crystal & space group & experiment & functional & theoretical band gap E$_g$ [eV] \\
\hline
rhombohedral SbC$_2$H$_2$I$_3$ & R$\bar{3}$m & - & HSE06 & 0.0 \\
AgNb2S4 & P3m1 & - & rev-vdW-DF2 & 0.0 \\
Li4SrP2 & R-3m & - & G0W0 with spin-orbit coupling & 2.1 \\
rhombohedral La$_2$AlRhO$_6$ & R$\bar{3}$ & - & HSE06 & 3.5 \\
spinel ZnGa$_2$O$_4$ & - & - & HSE06 & 4.4 \\
monoclinic SrPb(TeO$_3$)$_2$ & Pm & - & HSE06 & 2.7 \\
LiMg2In & I4/mmm & - & PBE & 0.0 \\
perovskite NaWO$_3$ & - & - & PBEsol & 0.0 \\
rhombohedral LaAlO$_3$ & R$\bar{3}$c & band gap 5.6 eV (single crystal, optical measurement) & DD-r2SCANH with spin-orbit coupling & 6.2 \\
rock-salt RbCl & Fm$\bar{3}$m & band gap 8.2 eV (NaCl type) & HSE06 & 6.2 \\
trigonal Sb$_4$Br$_3$ & P$\bar{3}$ & - & HSE06 & 1.4 \\
Nb2InC MAX phase & P63/mmc & band gap 0 eV (a metal, no gap) & r2SCAN+rVV10 & 0.0 \\
rhombohedral ordered HfBr$_{0.5}$Cl$_{0.5}$ & R3m & - & PBE & 0.0 \\
tetragonal Ag$_2$CuTaSe$_4$ & P$\bar{4}$2m & - & HSE06 & 2.4 \\
Cs2PbBi2Te5 & R3m & - & HSE06 & 1.2 \\
tetragonal Na$_{13}$Sn$_3$Te$_2$ & I4/mmm & - & r2SCAN & 0.0 \\
tetragonal PbGaI$_5$ & P4/n & - & HSE06 & 2.5 \\
monoclinic MoTeO$_5$ & P2$_1$ & - & HSE06 & 3.3 \\
tetragonal SrCa$_3$Pt & I4mm & - & r2SCAN & 0.0 \\
hexagonal Li$_2$CuAs & P6$_3$/mmc & - & HSE06 & 0.0 \\
Ga4GeSiTe2 & I-4 & - & r2SCAN & 1.0 \\
rhombohedral Zr$_2$BP & R$\bar{3}$m & - & r2SCAN & 0.0 \\
elpasolite Cs$_2$NaBiCl$_6$ & - & optical gap 3.42 eV (UV-vis absorption) & DD-RSH-CAM with spin-orbit coupling & 5.3 \\
tetragonal Ba$_2$LuCuO$_4$ & P4/mmm & - & HSE06 & 3.2 \\
tetragonal Mg$_2$SnGeP$_4$ & I$\bar{4}$ & - & LDA & 1.4 \\
hexagonal CsKPt & P6$_3$/mmc & - & r2SCAN+rVV10 & 1.8 \\
orthorhombic GeCl$_2$ & Pnma & - & HSE06 & 3.9 \\
tetragonal ThSiTe & I4/mmm & - & rev-vdW-DF2 & 0.0 \\
rhombohedral RbAgCd$_4$As$_2$ & R$\bar{3}$m & - & r2SCAN & 0.0 \\
Cs2CaGeCl6 & Fm-3m & - & HSE06 & 4.7 \\
orthorhombic Sc$_2$Se$_3$ & Immm & Sc2Se3 (Fddd): band gap 2.13 eV & HSE06 & 1.4 \\
orthorhombic Li$_{10}$Ti$_2$Si$_3$O$_{15}$ & Cmc2$_1$ & - & r2SCAN & 4.2 \\